Formula; Space group; System; experimental value; Method; Result
CuYSe2; P2/m, no. 10; -; -; PET-OMat-S (machine-learned potential); compression modulus 53 GPa
ZnRh3La2; R-3m, no. 166; -; -; PBEsol+DMFT; theoretical electronic band gap 0.00 eV
Ni3Pt2; R-3m, no. 166; -; -; DFT (r2SCAN); magnetic moment per atom 0.61 μ_B/atom
CdAl4As4Te; R3m; -; -; LAK; reciprocal of the direction-averaged inverse hole effective mass 0.416 m_e
Ag2KPSe4; I-42m, no. 121; -; -; DFT (r2SCAN); theoretical electronic band gap 0.75 eV
In3AlP2As2; Amm2; +1.5% uniaxial strain along [001]; -; DFT (PBEsol); theoretical Eg (direct) 0.442 eV
Al2Cu2SeSTe2; C2, no. 5; +3% uniaxial strain along [010], other dimensions held; -; SevenNet-0+D3(BJ) (machine-learned potential); "elastic strain energy 5.543 meV per atom; uniaxial stress (tension positive) 2.528 GPa"
elpasolite InNaCs2Cl6; -; -; optical gap 4.9 eV (powder, UV-vis absorption); GLLB-SC; theoretical Eg (direct) 5.842 eV
ZrHfMg2N4; P2/m, no. 10; -; -; hybrid DFT (HSE06); atomic volume 11.3 Å^3/atom
KAsF4; C2, no. 5; +1.5% biaxial strain in the (001) plane; -; DFT (PBEsol); atomic volume 17.6 Å^3/atom
TlRbGeCl5Br; Imm2, no. 44; -; -; DFT (PBEsol); "lowest zone-center optical phonon frequency (negative if imaginary) 17.47 1/cm; average high-frequency dielectric constant 3.773; mean long-wavelength refractive index 1.942"
AlAgS2; R-3m, no. 166; -; AlAgS2 (P3m1): volume 18.14 Å³/atom (diffraction); MACE-MPA-0 (machine-learned potential); atomic volume 20.1 Å^3/atom